DFT results

## trigonal BaNbAsO6 (space group P312, No. 149)
MACE-MPA-0 (machine-learned potential) results
bulk elastic modulus: 89 GPa

## Pd2Co3 (space group R-3m)
DFT (LDA) results
remark: doubtful: it includes the strain energy of another functional's geometry
formation energy per atom: 0.1 eV per atom

## cubic antiperovskite Ba3NAs, -0.5% uniaxial strain parallel to [111]
DFT-r2SCAN results
strain energy: 0.200 meV per atom
uniaxial stress σ (positive in tension): -0.306 GPa

## ordered Cd0.5Zn0.5Cl2, 2D slab
PBEsol+D3(BJ) results
remark: doubtful
hole effective mass (harmonic mean over directions): 1.061 m_0

## CuAu-ordered Ga0.5Al0.5N (space group P-4m2, No. 115)
PET-MAD-S 1.6 (machine-learned potential) results
G_VRH: 121.4 GPa
Hill-averaged Young's modulus: 302.5 GPa
C11: 400.2 GPa
C12: 43.20 GPa
C13: 151.5 GPa
C33: 291.5 GPa

## hexagonal zinc telluride (space group P6_3mc, No. 186), -2% uniaxial strain parallel to [0001]
DFT-PBEsol results
cell parameter a: 4.299 Å
length of lattice vector c: 6.903 Å
volumetric mass density: 5.802 g/cm³
average distance from each atom to its closest neighbor: 2.609 Å
shortest bond length from Zn to its first coordination sphere: 2.609 Å
longest Zn–neighbour distance in the first coordination sphere: 2.621 Å
observed: unstrained ZnTe (P63mc): a = 4.27, c = 6.99 Å (diffraction); unstrained ZnTe (zincblende, F-43m): density = 5.6 g/cm³ (300 K)

## In3GaSe4 (space group P3m1), -1% uniaxial strain along [11-20]
PBE+D3(BJ) results
CBM effective mass: 0.08 m_0

## GaAlAsSb (space group R3m)
PET-OMat-S (machine-learned potential) results
formation energy per atom: -0.2 eV per atom

## monoclinic Pt3NiGe2Si2 (space group Pm, No. 6), [010]–[100] shear strain: +3%
WC results
DOS within ~0.2 eV of E_F: 0.284 states/eV per atom

## tetragonal TiMoN2 (space group P4/mmm, No. 123)
WC results
DOS within ~0.2 eV of E_F: 0.567 states/eV per atom
mean carrier speed at the Fermi energy: 5.505 10⁵ m/s

## monoclinic lanthanum yttrium oxide (space group C2/m, No. 12), biaxially strained by -2% in the (001) plane
DFT-r2SCAN results
longest O–neighbour distance in the first coordination sphere: 2.982 Å
out-of-plane strain ε_⊥ for the (001) orientation: 1.045 %

## CdI2-type tin diselenide, +3% biaxial strain in (0001), no Poisson relaxation
PBEsol0 results
remark: doubtful: the step to a band edge, which was taken from another method's bands, may not hold here
calculated E_gap: 1.4 eV
observed: unstrained SnSe2 (trigonal, P-3m1): band gap = 0.97 eV